Computed values

| compound | space group | system | theory | remark | theoretical band gap [eV] | expt. |
|---|---|---|---|---|---|---|
| ordered CdS0.5Te0.5 | P-4m2 | - | PBE | - | 0.5 | - |
| scandium aluminate | R32 | biaxially strained by -1.5% in the (10-10) plane | HSE06 | doubtful: the step to a band edge, which was taken from another method's bands, may not hold here | 6.2 | - |
| L12 Ir3V | - | - | MS2 | - | 0.0 | - |
| Zn2SiMoO7 | Cm | - | HSE06 | - | 3.8 | - |
| NiCoSi2 | Pmc2_1 | - | RPBE | - | 0.0 | - |
| SnH | P4_2/mmc | - | LDA (VWN) | - | 0.0 | - |
| H2CdGeO4 | Pm | biaxially strained by +0.5% in the (001) plane | PBE | - | 1.4 | - |
| ordered Ta0.5Nb0.5N | Pmmn | - | PBE | - | 0.0 | - |
| ordered Hg0.5Zn0.5S | R3m | - | HSEsol | - | 1.4 | - |
| ordered Hf0.25Zr0.5Ti0.25O2 | P-4m2 | - | PBE0 | - | 4.6 | - |
| RbLaTa2O7 | P4/mmm | +3% biaxial strain in the (110) plane | revPBE | - | 2.2 | RbLaTa2O7 (P4/mmm): optical gap 3.88 eV (roughly, at an unstated temperature, from a Tauc plot, on a powder) |
| orthorhombic antiperovskite Ca3NAs | - | - | PBE0@PBE | - | 2.6 | - |
| cubic boron phosphide | - | biaxially strained by +2.4% in the (001) plane, cell otherwise fixed | AM05 | - | 0.9 | unstrained BP (zinc blende, F-43m): band gap 2.0 eV |
| In2AlN3 | P3m1 | - | r²SCAN+D3(BJ) | - | 0.0 | - |
| SnHfO4 | Cmmm | uniaxial strain ε = +1% along [001] | GW (G0W0 from PBE) | - | 3.7 | - |
| SnCs2Br3I3 | Fmm2 | biaxially strained by +2.4% in the (100) plane | HSE06@PBE | - | 1.3 | unstrained SnCs2Br3I3 (cubic, Fm-3m): band gap 1.43 eV |